| compound | space group | system | method | calculated bandgap [eV] | observed |
|---|---|---|---|---|---|
| cobaltous oxide (CoO) | R-3m | - | PBE | 0.00 | - |
| CsPbCl2Br perovskite | P4/mmm | -2% [100] uniaxial strain | GW (G0W0@PBE) | 2.56 | unstrained CsPbCl2Br (alloy, Pnma): band gap 2.88 eV |